Pd₂Te₂SeS in Pm was studied in DFT (PBE), where its density of states within about 0.2 eV of the Fermi level equals 0.421 states/eV per atom.

Within PET-OMat-S (machine-learned potential), Ga₂PAs in P-4m2 (lattice fixed to that of In₂PAs) is found to have a shear modulus (Hill average) of 30.13 GPa, a Young's modulus (Hill average) of 57.20 GPa, an elastic constant C11 of 58.50 GPa, an elastic constant C12 of -5.79 GPa, an elastic constant C13 of -0.75 GPa and an elastic constant C33 of 53.36 GPa.

Within HSE06@PBE, Ga₂AlB₃N₆ in Amm2 is found to have a calculated smallest direct gap of 3.530 eV.

Within r2SCAN+rVV10, SnSbF in P-6m2 is found to have a density of states within about 0.2 eV of the Fermi level of 0.437 states/eV per atom and a mean Fermi velocity of 7.551 10⁵ m/s.

Within PBE+U, BaLaVO₄ in I4mm is found to have a magnetic moment of 0.00 μB per atom.

Within PET-OMat-S (machine-learned potential), AuAsO₂ in R-3m is found to have a bulk modulus of 104 GPa.

SnSi₄C₅ in Imm2 was studied in GFN1-xTB (tight binding), where its shear modulus (Hill average) equals 121.1 GPa and its Young's modulus (Hill average) equals 301.0 GPa.

Within DFT (PBEsol), CoFe₂O₄ in Fd-3m (remark: doubtful) is found to have a mean distance to the nearest neighbour of 1.867 Å.

HfTiS₄ in P-3m1 (-1.2% strain applied along the [0001] axis) was studied in PBE+D3(BJ), where its mean transverse strain equals 0.070 %.

Within hybrid DFT (HSE06), a 2D sheet of GaTe (biaxial in-plane strain ε = +1.5%) is found to have an ionization energy of 5.65 eV.

Cs₃Cl₂Br in Immm was studied in PET-OMat-S+D3(BJ) (machine-learned potential), where its lowest optical phonon at the zone centre (negative if imaginary) equals 39.60 cm⁻¹.

D03 Fe₃Si (lattice fixed to that of Fe₃Al) was studied in SevenNet-0 (machine-learned potential) (remark: without LO-TO splitting), where its highest zone-center phonon equals 298 cm⁻¹.

Within DFT (PBEsol), GaAl₂AsSb₂ in Imm2 (pressurized to 3 GPa) is found to have a longest distance from As to its first shell of neighbours of 2.471 Å and a change in volume of -4.565 %.

ZrPtS4 in P2/m (-1.6% biaxial strain in the (100) plane) was studied in PBE+D3(BJ)-ATM, where its volume equals 19.6 Å³ per atom.

In₂BSb₂As in Imm2 was studied in DFT (PBEsol), where its volume equals 26.0 Å³ per atom.

ScLa2AlO6 in R3 was studied in SevenNet-l3i5 (machine-learned potential) (remark: without LO-TO splitting), where its highest zone-center phonon equals 606 cm⁻¹.

Hf₂Rh in I4/mcm was studied in BLYP, where its formation energy equals -0.61 eV per atom. In experiments on Hf2Rh (Fd-3m), the formation enthalpy is -201 kJ/mol (give or take 0.016).

Within SevenNet-0+D3(BJ) (machine-learned potential), β-Sb2Te3 in C2/m is found to have a formation energy of -0.10 eV per atom. Experimentally, Sb2Te3 (rhombohedral, R-3m) has a formation enthalpy of -56.5 kJ/mol (298 K).

Ca₂RuNbO₆ in I4/m was studied in DFT (PBE), where its formation energy equals -2.39 eV per atom.

Se₂S in C2 (biaxially strained by -1% in the (001) plane) was studied in PBE+D3(BJ), where its lattice constant a equals 6.826 Å, its lattice constant b equals 4.199 Å, its lattice constant c equals 4.924 Å, its density equals 4.473 g/cm³, its mean distance to the nearest neighbour equals 2.272 Å and its shortest distance from Se to its first shell of neighbours equals 2.272 Å.

Within r2SCAN+rVV10, GeSn₂S₃Se₃ in Cm is found to have a calculated smallest direct gap of 0.881 eV.

Within DFT (PBE), BC₂O in P222₁ is found to have a density of states at the Fermi level of 0.291 states/eV per atom.

CdZnSSe in P3m1 was studied in MACE-MPA-0 (machine-learned potential), where its shear modulus (Hill average) equals 17.94 GPa, its Young's modulus (Hill average) equals 47.87 GPa, its elastic constant C11 equals 70.13 GPa, its elastic constant C12 equals 37.30 GPa, its elastic constant C13 equals 31.02 GPa and its elastic constant C33 equals 96.68 GPa.

Within DFT (PBEsol), Ca₂HfSnO₆ in Amm2 is found to have a lowest optical phonon at the zone centre (negative if imaginary) of -165.0 cm⁻¹ and a mean electronic relative permittivity of 4.139.